DFT results

MnGa2Al6 (P-62c) by PET-OMat-S (machine-learned potential) (remark: doubtful: it relaxed to a cell whose proportions differ from the given one's by over 8%) → cell volume per atom 15.7 Å³/atom
orthorhombic Fe$_2$Ni$_3$Pt$_2$ (Cmmm, no. 65), uniaxial [100] strain of +0.5% by EAM (force field) → cell volume per atom 11.8 Å³/atom
monoclinic Ag$_2$Se$_2$SiTe$_2$Zn (C2, no. 5), uniaxial [100] strain of +2% by PET-MAD-S 1.6 (machine-learned potential) → cell volume per atom 27.0 Å³/atom
tetragonal Al$_5$Co$_4$Ta (P4/mmm, no. 123) by PET-OMat-S (machine-learned potential) → cell volume per atom 12.6 Å³/atom
kyanite (Al2SiO5) (P-1), +1% biaxial strain in the (001) plane by rigid-ion Morse (force field) → cell volume per atom 9.2 Å³/atom; vs measured: unstrained Al2SiO5 (P-1): volume 9.19 Å³/atom (diffraction)
tetragonal GaGe$_2$Zr$_5$ (I4/mcm, no. 140) by PBEsol → cell volume per atom 19.1 Å³/atom
monoclinic Co$_2$NZr$_8$ (C2/m, no. 12) by r²SCAN → cell volume per atom 18.9 Å³/atom
orthorhombic Al$_6$As$_5$BP$_2$ (Imm2, no. 44), biaxially strained by +0.5% in the (001) plane by PET-MAD-S 1.6+D3(BJ) (machine-learned potential) → cell volume per atom 20.7 Å³/atom
orthorhombic Br$_2$CSe$_4$ (Pna2$_1$, no. 33) by PET-OMat-S+D3(BJ) (machine-learned potential) → cell volume per atom 26.5 Å³/atom; vs measured: volume 26.82 Å³/atom (diffraction)
monoclinic Ga$_2$In$_2$STe$_5$ (Cm, no. 8), biaxially strained by +3% in the (100) plane by PBEsol → cell volume per atom 32.8 Å³/atom
monoclinic N$_2$NbTa (Pc, no. 7) by PET-MAD-S 1.6 (machine-learned potential) → cell volume per atom 10.8 Å³/atom
monoclinic Ba$_4$I$_2$PtTe (P2/m, no. 10) by r²SCAN → cell volume per atom 42.9 Å³/atom
cubic CsF$_6$Rb$_2$Rh (Fm$\bar{3}$m, no. 225) by PET-MAD-S 1.6+D3(BJ) (machine-learned potential) → cell volume per atom 20.5 Å³/atom
trigonal AgGaS$_2$ (P3m1, no. 156), uniaxial [11$\bar{2}$0] strain of +3% by SCAN+rVV10 → cell volume per atom 18.8 Å³/atom; vs measured: unstrained AgGaS2 (I-42d): volume 21.30 Å³/atom (diffraction)
BeHg3S4 (P-43m), at 0.5 GPa by LDA → cell volume per atom 21.2 Å³/atom
RuInF6 (R-3m) by r²SCAN (remark: not the ground state) → cell volume per atom 15.2 Å³/atom
orthorhombic MoSi$_2$Ti$_3$ (Fmm2, no. 42) by r²SCAN → cell volume per atom 15.1 Å³/atom
tetragonal Al$_2$NiRhRu$_2$ (P4mm, no. 99), at 5 GPa by PBEsol → cell volume per atom 12.5 Å³/atom
tetragonal NiPdPt$_5$Si$_2$ (I$\bar{4}$m2, no. 119) by PET-MAD-S 1.6 (machine-learned potential) → cell volume per atom 15.9 Å³/atom
Li2Al (Cmcm) by WC → cell volume per atom 16.8 Å³/atom
triclinic C$_{14}$H$_{12}$Br$_4$ (P$\bar{1}$, no. 2), at 0.5 GPa by r2SCAN+D3(BJ) → cell volume per atom 11.7 Å³/atom; vs measured: C14H12Br4 (P-1) at ambient pressure: volume 12.28 Å³/atom (100 K, diffraction)
rhombohedral double perovskite Ba$_2$BiO$_6$Ta by MACE-MPA-0 (machine-learned potential) → cell volume per atom 16.3 Å³/atom
tetragonal Pd$_2$PtYb (P4/mmm, no. 123), biaxially strained by -1.6% in the (001) plane by PBEsol → cell volume per atom 15.6 Å³/atom
Y2AlCo3 (R-3m) by PBEsol → cell volume per atom 15.4 Å³/atom
ilmenite-type GeMgO$_3$ (R$\bar{3}$, no. 148) by PET-OMAD-S (machine-learned potential) → cell volume per atom 9.8 Å³/atom; vs measured: volume 9.67 Å³/atom (diffraction)
FeSn2 (I4/mcm), -1.6% biaxial strain in the (001) plane by WC → cell volume per atom 17.8 Å³/atom; vs measured: unstrained FeSn2 (I4/mcm): volume 18.92 Å³/atom (295 K, diffraction)
triclinic C$_{14}$H$_8$Hg$_2$I$_4$S$_6$ (P$\bar{1}$, no. 2), biaxially strained by +2.25% in the (001) plane by rVV10 → cell volume per atom 18.3 Å³/atom; vs measured: unstrained C14H8Hg2I4S6 (P-1): volume 17.91 Å³/atom (100 K, diffraction)
monoclinic LiZr$_4$ (C2/m, no. 12) by SOGGA → cell volume per atom 20.6 Å³/atom
cubic GaIrRuZn (F$\bar{4}$3m, no. 216), biaxially strained by +1% in the (110) plane by PBEsol → cell volume per atom 13.6 Å³/atom
CuYS2 (P-4m2) by PBEsol → cell volume per atom 22.4 Å³/atom; vs measured: CuYS2 (Pnma): volume 21.06 Å³/atom (diffraction)
orthorhombic O$_{12}$Sn$_3$SrTi$_4$ (Amm2, no. 38), at 8 GPa by r²SCAN → cell volume per atom 11.9 Å³/atom
monoclinic N$_5$Sr$_2$W$_2$ (C2/m, no. 12) by PET-OMAD-S (machine-learned potential) → cell volume per atom 15.5 Å³/atom